Computed values

| Compound | Symmetry | System | Theory | Remark | Result | expt. |
|---|---|---|---|---|---|---|
| SnPt2Ti2Si | P-4m2 | - | RPA@r2SCAN | - | energy of mixing from TiPtSn and TiPtSi in the F-43m structure 23.06 meV/atom | - |
| Na3InP2 | Ibam | -2% biaxial strain in the (001) plane | r2SCAN | - | volume 24.1 Å³ per atom | unstrained Na3InP2 (P21/c): volume = 22.15 Å³/atom (diffraction) |
| MnSe | Pmc21 | on the lattice of MnS | PBEsol | doubtful: a control may not isolate what it is meant to, or may not be quite as described | highest zone-centre vibration of the computed cell 305.1 cm⁻¹ | - |
| YFe2GeSi | I4mm | +0.75% biaxial strain in the (001) plane | PBEsol | - | lowest optical phonon at the zone centre (negative if imaginary) 145.4 cm⁻¹ | - |
| MoBr6 | R-3 | at 4 GPa | rVV10 | - | computed band gap 0.00 eV | - |
| InAl3P2Bi2 | Cmm2 | - | HSE06 | - | computed band gap 0.47 eV | - |
| TiSiO4 | I-4m2 | - | AM05 | - | energy of formation -2.82 eV per atom | - |
| Sc2GaAlN4 | I-4 | - | PBEsol | - | hole mass (harmonic mean over directions) 2.643 m_e; shear modulus (Hill average) 56.11 GPa; Young's modulus (Hill average) 151.3 GPa; elastic constant C11 219.4 GPa; elastic constant C12 139.5 GPa | - |
| BeSiP2 | I-42d | - | PET-OMAD-S (machine-learned potential) | - | volume 16.5 Å³ per atom | - |
| Se | C2/m | - | rVV10 | - | computed band gap 0.18 eV | Se (grey (trigonal), P3121): band gap = 1.8 eV |
| Cu2CaAs2 | P-3m1 | - | LDA | - | density of states within about 0.2 eV of the Fermi level 0.592 states/eV per atom | - |
| SrAlInSnO6 | R3 | - | r2SCAN | - | lowest optical phonon at the zone centre (negative if imaginary) 132.3 cm⁻¹; mean electronic relative permittivity 3.870; long-wavelength refractive index (mean over directions) 1.967; birefringence (extraordinary less ordinary index) -0.014 | - |